First-principles data

[TM] PbHg₂Te₃ [No. 164], at 3 GPa: volume = 27.8 A^3/atom
[SevenNet-0 (machine-learned potential)] V₅Ta [No. 189]: volume = 14.6 A^3/atom
[DFT (LDA)] PtS₂ [No. 186]: volume = 18.0 A^3/atom [lab value: PtS2 (P-3m1): volume 18.26 Å³/atom (diffraction)]
[DFT-PBEsol] Co₂Pt₃Ni₂ [No. 107], +2.4% uniaxial strain along [110]: volume = 12.7 A^3/atom
[DFT (LDA)] CO2-III [Cmce]: volume = 12.2 A^3/atom [lab value: CO2 (Pa-3): volume 14.82 Å³/atom (150 K, diffraction)]
[DFT-PBEsol] NpS [Pm-3m]: volume = 18.4 A^3/atom
[HSE06+D3] SnO [Cmce], at 2 GPa: volume = 16.7 A^3/atom [lab value: SnO (P4/nmm) at ambient pressure: volume 17.46 Å³/atom (diffraction)]
[MACE-MPA-0 (machine-learned potential)] HfVAl₂N₂ [No. 38]: volume = 11.9 A^3/atom
[DFT-PBEsol] body-centered cubic Sn: volume = 26.1 A^3/atom [lab value: Sn (I41/amd): volume 27.05 Å³/atom (diffraction)]
[MACE-MPA-0 (machine-learned potential)] TiNi2Al5 [P2/m]: volume = 14.1 A^3/atom
[DFT-PBEsol] SiSe2 [P21/c], -3% uniaxial strain along [010]: volume = 25.3 A^3/atom [lab value: unstrained SiSe2 (Ibam): volume 28.28 Å³/atom (diffraction)]
[DFT-PBEsol] CoFe6 [R-3m]: volume = 9.9 A^3/atom
[DFT-PBEsol] Nb₂MoCu [No. 123]: volume = 15.5 A^3/atom
[DFT-PBEsol] Pt₂Al [No. 51], -1.5% biaxial strain in the (001) plane: volume = 14.2 A^3/atom
[vdW-DF-cx] HfPtTe₄ [No. 12]: volume = 27.8 A^3/atom
[DFT-PBEsol] PdRuF₆ [No. 143]: volume = 13.0 A^3/atom